Computed values

rev-vdW-DF2 gives Mo1 S3 Se1 W1 (P3m1) (+4.5% shear, axes [1-100] and [11-20]) a calculated band gap of 0.73 eV. PBEsol+D3(BJ) predicts that In4 S1 Se3 (Pm) (remark: doubtful: the gap is so narrow that the bands may be inverted) has an electron effective mass m* of 0.07 m₀. RPBE gives lanthanum manganese silicide (LaMnSi2) (Cmcm) (under biaxial strain of +3.6% in the (100) plane) a magnetic moment of 0.49 μB/atom. In experiments on unstrained LaMnSi2 (Cmcm), the saturation moment per atom is 0.45 μB (powder, 4.2 K, magnetisation extrapolated to infinite field). MACE-MPA-0 (machine-learned potential) gives L10 PtPd (remark: without LO-TO splitting) a top zone-centre optical mode of 190 cm⁻¹. PET-OMat-S+D3(BJ) (machine-learned potential) gives Sc3InGa2N6 (P3m1) (-1.2% biaxial strain in the (0001) plane) an elastic strain energy of 4.610 meV/atom and an average in-plane stress (tensile positive) of -5.758 GPa. PBEsol predicts that VO2 (P42/mnm) (on the lattice of NbO2) (remark: doubtful) has a ⟨dNN⟩ of 1.931 Å. SCAN predicts that Ba3HfTi2O9 (Amm2) has a calculated band gap of 2.95 eV. SCAN predicts that yttrium scandium indium nitride (Y3Sc3InN7) (R3m) (remark: doubtful: it includes the strain energy of another functional's geometry) has a formation energy of -1.77 eV atom⁻¹.